DFT results

- SnS doped to 10^16.4 cm⁻³ with sodium and grown at 700 °C with the anion chemical potential a fraction 1 of the way from the anion-poor to the anion-rich limit: VASP (PBEsol with hybrid band edges) log₁₀(p/cm⁻³) 19.87, acceptor depth 0.00140 eV, log10 of the solubility limit in cm⁻³ 20.55, dopant chemical potential relative to saturation -1.01 eV
- Al2O3: α-Al2O3 with 1 Al, 1 F and 2 N added, and 3 O removed, in charge state +2, structure 3cfcc1: r2SCAN meta-GGA total energy change from the initial state -0.30 eV
- SrBNCl2 (P321): r²SCAN+rVV10 theoretical smallest direct band-gap energy Eg,dir 3.90 eV
- PtSeS (P3m1): r²SCAN+D4 exfoliation energy (E_exf) 21.3 meV Å⁻²
- B2 InY (Pm-3m, #221): DFT (PBEsol) volume 25.4 Å^3/atom; vs expt.: volume 27.65 Å³/atom (diffraction)
- A-type cerium sesquioxide: r2SCAN meta-GGA theoretical density 6.92 g/cc, energy relative to competing phases 25 meV per atom, cohesive energy 6.92 eV/atom; vs expt.: density 6.9 g/cm³ (288 to 298 K)
- copper alloyed with 0.11% zirconium (Σ5(100) twist GBs, grain size d = 120 nm): PBE segregation energy in McLean's isotherm solute concentration within the grains 0.050 at%
- alpha-MgCl2 (R-3m): r2SCAN meta-GGA volume 23.3 Å^3/atom; vs expt.: volume 21.88 Å³/atom (diffraction)
- PtMg2 (Fddd, #70): r2SCAN meta-GGA theoretical density 7.22 g/cc, energy relative to competing phases 11 meV per atom, cohesive energy 3.76 eV/atom, density of states at the Fermi level 0.32 per eV per atom
- Sn5Au4Rb (301) surface (I-4, #82): r2SCAN meta-GGA surface energy γ 0.41 J/m^2
- lithium-doped CuGaSe2 with a dopant concentration of 10^19 cm⁻³, grown at 950 °C with anion and copper shares of 1 and 1 respectively: VASP (PBEsol) (remark: a lower limit) log10 of the solubility limit in cm⁻³ 21.50
- Ru2MoLu (Fm-3m, #225): r²SCAN+rVV10 theoretical density 12.27 g/cc, energy relative to competing phases 193 meV per atom, cohesive energy 6.09 eV/atom, density of states at the Fermi level 0.86 per eV per atom
- Os3Cu/Ru(0001) surface at 100 Pa and 300 °C: our DFT code (PBE) (remark: counted from water less hydrogen) ΔE_O -0.59 eV
- zinc-blende aluminium phosphide (110) surface (F-43m, #216): HSE06, with the vacuum from r²SCAN+rVV10 IP (HSE06) 6.20 eV, electron affinity (EA) from the HSE06 hybrid functional 3.92 eV
- CdGa2Se2S2 (Fmm2): HSE06+D3 theoretical electronic band gap 2.03 eV; vs expt.: CdGa2Se2S2 (phase not stated): band gap 2.67 eV (300 K, direct, absorption)
- ThScGe4 (Amm2), (001) surface: r2SCAN meta-GGA surface energy γ 1.37 J/m^2